Calculated properties

With r2SCAN meta-GGA, we obtain for La5Ir19P12 in #189 a plasma energy ħω_p of 1.03 eV, an RMS Fermi velocity of 1.33 ×10⁵ m/s, a resistivity–mean free path product (ρλ) of 66.9 ×10⁻¹⁶ Ω m², an ωp,min of 0.69 eV, a maximum Drude plasma frequency of 1.49 eV and a ρλ product along the best axis of 32.7 ×10⁻¹⁶ Ω m².
Calculations on C17H16N2 in P-1 with r2SCAN+rVV10 yield a stiffness coefficient c44 of 3.1 GPa, a stiffness coefficient c55 of 9.1 GPa, a stiffness coefficient c66 of 4.3 GPa, a stiffness coefficient c14 of 0.9 GPa, a stiffness coefficient c15 of 2.5 GPa and a stiffness coefficient c16 of 0.5 GPa.
Calculations on CaZn4Ge2 in #10 with r2SCAN meta-GGA yield a shortest Zn–Ge distance of 2.53 Å and a shortest Ca–Ge distance of 3.16 Å.
Calculations on TaNiB2 in Pnma with r2SCAN meta-GGA yield a V/N of 9.5 Å3/atom. As measured, TaNiB2 (Pnma) has a volume of 9.58 Å³/atom (diffraction).
With HSE06 hybrid DFT, we obtain for CrAsS in Pca21 a calculated energy band gap of 1.67 eV.
Calculations on Y3Ni8Zn in #160 with r2SCAN meta-GGA yield a plasma energy ħω_p of 2.80 eV, an RMS Fermi velocity of 2.64 ×10⁵ m/s, a resistivity–mean free path product (ρλ) of 17.3 ×10⁻¹⁶ Ω m², an ωp,min of 2.68 eV, a maximum Drude plasma frequency of 2.85 eV and a ρλ product along the best axis of 16.9 ×10⁻¹⁶ Ω m².
With r2SCAN meta-GGA, we obtain for Ga5Al6 in #12 a CIELAB lightness of 96, a colour parameter a* of 0.00, a b* value of 0.00 and a C*ab of 0.00.
Calculations on Y3Ir5B2 in #127 with r2SCAN meta-GGA yield a V/N of 15.8 Å3/atom.
Calculations on Sc3Mg3PdGe2 in P-62m with r2SCAN meta-GGA yield a Mg quadrupolar coupling magnitude of 4.57 MHz, a highest-frequency Mg NQR line of 1.30 MHz, a palladium electric field gradient (Vzz) of 6.33 ×10²¹ V/m², a quadrupole asymmetry parameter for palladium of 0.00, a Pd quadrupolar coupling magnitude of 101 MHz and a highest-frequency Pd NQR line of 30.3 MHz.
Calculations on LaY5Cu4 in #123 with r2SCAN meta-GGA yield a hyperbolic bandwidth of 0.00 eV and an average interband ε₂ between 800 and 2500 nm of 39.
Calculations on NdPmBr3 in #12 with r2SCAN+rVV10 yield a me* of 1.50 m_e.
With r2SCAN meta-GGA, we obtain for Zr6Rh5Pd in #71 an unscreened free-carrier plasma energy ħω_p of 4.93 eV, a lowest of the three principal unscreened plasma energies of 4.29 eV, a lowest-energy plasmon of 11.55 eV, a localized surface plasmon resonance quality factor −ε1/ε2 at 633 nm of 0.55, a solar energy absorption of an opaque layer of 38 % and a visible light transmittance of a 10 nm film of 46 %.
Calculations on SrIrVO6 in #5 with r2SCAN meta-GGA yield an E_f of -2.06 eV per atom.
Calculations on Rb3Tm2BiTe6 in #12 with HSE06 hybrid DFT (remark: 4f levels left out) yield a calculated Eg^dir of 2.98 eV.
With r2SCAN+rVV10, we obtain for Sr2SnS3 in #71 a pressure derivative of the band gap of -36.4 meV/GPa, a calculated band gap volume deformation potential of 2.05 eV, a calculated volume deformation potential of the minimum direct band gap of 1.50 eV and a modulus of hydrostatic compression of 56.5 GPa.
With r2SCAN+rVV10, we obtain for C6H6N4O3Pb in #2 an energy separation between the two highest valence bands of 0.05 eV.
Calculations on Sr2Rh3 in #64 with r2SCAN meta-GGA (remark: metallic, and in good metals electrons carry most of the heat) yield a ratio of bulk modulus to shear modulus of 2.76, a speed of longitudinal sound waves of 3.99 km/s, a shear wave velocity of 1.97 km/s, an average acoustic velocity of 2.22 km/s, a Debye temperature (ΘD) of 234 K and a glass limit of κ_lat of 0.56 W m-1 K-1.
Calculations on KCa2TcN4 in #31 with r2SCAN meta-GGA yield a shortest Tc–N distance of 1.80 Å, a shortest Ca–N distance of 2.32 Å and a shortest K–N distance of 2.78 Å.
With r2SCAN meta-GGA, we obtain for Mg3PoO6 in #148 a me* of 0.51 m_e.
With r2SCAN meta-GGA, we obtain for Ni7Ge in #225 a volume-normalised absorption cross-section of a small spherical particle in water over 400–700 nm of 16 μm²/μm³ and a volume-normalised absorption cross-section of a small spherical particle in water over 700–1350 nm of 3.4 μm²/μm³.
Calculations on PdAu6 in #166 with r2SCAN meta-GGA yield a DOS at EF with SOC of 0.30 per eV per atom.
Calculations on PdAu7In4 in #2 with r2SCAN meta-GGA yield a plasma energy ħω_p of 5.46 eV, an RMS Fermi velocity of 8.37 ×10⁵ m/s, a resistivity–mean free path product (ρλ) of 14.6 ×10⁻¹⁶ Ω m², an ωp,min of 5.04 eV, a maximum Drude plasma frequency of 5.92 eV and a ρλ product along the best axis of 13.0 ×10⁻¹⁶ Ω m².
With r2SCAN meta-GGA, we obtain for Ca2BN2F in #62 a mean Bader atomic volume of calcium of 12.2 Å^3, a mean Bader atomic volume of boron of 3.5 Å^3, a mean Bader atomic volume of nitrogen of 20.1 Å^3 and a mean Bader atomic volume of fluorine of 14.9 Å^3.
With r2SCAN+rVV10, we obtain for C12H8Cl2N4Ni in P21/c a mean Bader atomic volume of nickel of 9.8 Å^3, a mean Bader atomic volume of carbon of 10.1 Å^3, a mean Bader atomic volume of nitrogen of 17.9 Å^3, a mean Bader atomic volume of hydrogen of 5.7 Å^3 and a mean Bader atomic volume of chlorine of 26.6 Å^3.
With r2SCAN+rVV10, we obtain for Sn4SeS5 in C2/m an average interband ε₂ between 800 and 2500 nm of 12.
With r2SCAN+rVV10, we obtain for La8Sb3Te4S in R-3m a S 3p partial density of states at the Fermi level per eV per S atom of 0.031.
Calculations on HfTi2Ga in #63 with r2SCAN meta-GGA yield a hafnium electric field gradient (Vzz) of -10.9 ×10²¹ V/m², a quadrupole asymmetry parameter for hafnium of 0.24, a Hf quadrupolar coupling magnitude of 884 MHz, a highest-frequency Hf NQR line of 188 MHz, a gallium electric field gradient (Vzz) of -2.21 ×10²¹ V/m² and a quadrupole asymmetry parameter for gallium of 0.99.
With HSE06 hybrid DFT, we obtain for Sr2HfZrO6 in #225 a calculated Eg^dir of 5.09 eV, a calculated band-gap energy (incl. SOC) of 5.04 eV and a calculated lowest direct energy gap with spin–orbit effects of 5.04 eV.
With r2SCAN+U, we obtain for K2NpSnBr8 in #10 a magnitude of the Np spin magnetic moment with spin-orbit coupling of 2.85 μ_B and a total spin mag. moment incl. SO coupling of 2.88 μB per formula unit.
With r2SCAN meta-GGA, we obtain for YbMnGe in #62 a reflectivity at 450 nm of 49 %, a reflectivity at 550 nm of 45 %, a reflectivity at 633 nm of 49 % and a reflectivity at 650 nm of 48 %.
Calculations on Fr2PtP2 in Cmcm with r2SCAN+rVV10 yield a 5d orbital population per Pt atom (occupied states) of 9.0, a mean energy of the filled platinum 5d states measured from the valence band edge of -2.73 eV, a 3p orbital population per P atom (occupied states) of 3.9 and a mean energy of the filled phosphorus 3p states measured from the valence band edge of -3.00 eV.
With r2SCAN+rVV10, we obtain for C6H4N4O3Zn in #14 a 2p orbital population per N atom (occupied states) of 3.1, a mean energy of the filled nitrogen 2p states measured from the valence band edge of -4.89 eV, a 1s orbital population per H atom (occupied states) of 0.7 and a mean energy of the filled hydrogen 1s states measured from the valence band edge of -6.04 eV.